At the r²SCAN level, Nb2KRbO6 (R3m, #160) shows a low-frequency dielectric constant of 25.3.
According to r²SCAN, CaFe2O4-type Y2SrO4 has a low-frequency dielectric constant of 18.7. Experimentally, it has a static permittivity of 15.4 (polycrystal, microwave measurement at 11 GHz).
According to PBEsol, AgFrS (Cmcm, #63) has a low-frequency dielectric constant of 8.0.
According to PBEsol, Zn2CdMgS4 (P-42m, #111) has a low-frequency dielectric constant of 8.6.
At the PBEsol level, Sn2Zn2GeO8 (C2, #5) shows a low-frequency dielectric constant of 12.7.
At the r²SCAN level, LiGaSe2 (I-42d) shows a low-frequency dielectric constant of 8.0.
At the GAM level, NaGaH4 (Cmcm) shows a low-frequency dielectric constant of 7.1.
According to PBEsol, BiCdS2Br (C2/m, #12) has a low-frequency dielectric constant of 34.6.
At the r²SCAN level, Ba2NF (R-3m, #166) (at p = 8 GPa) (remark: doubtful) shows a low-frequency dielectric constant of 63.2.
According to r²SCAN, SrThF6 (Fm-3m) has a low-frequency dielectric constant of 4.9.
According to PBEsol, Zn3CdTe4 (R3m, #160) (under uniaxial strain of +4.5% in the [11-20] direction) (remark: doubtful) has a low-frequency dielectric constant of 12.2.
According to r²SCAN, CdPbSrO2Cl2 (Cm, #8) has a low-frequency dielectric constant of 13.5.
At the PBEsol level, B4N3P (Cm, #8) (remark: doubtful) shows a low-frequency dielectric constant of 9.1.
According to r²SCAN, CoCaLiH6 (F-43m, #216) has a low-frequency dielectric constant of 12.1.
According to r2SCAN+D3(BJ), SrHe2TiF6 (Fm-3m, #225) has a low-frequency dielectric constant of 5.6.
According to SOGGA11, zinc-blende BeSe (F-43m) (at 20 GPa) has a low-frequency dielectric constant of 7.6.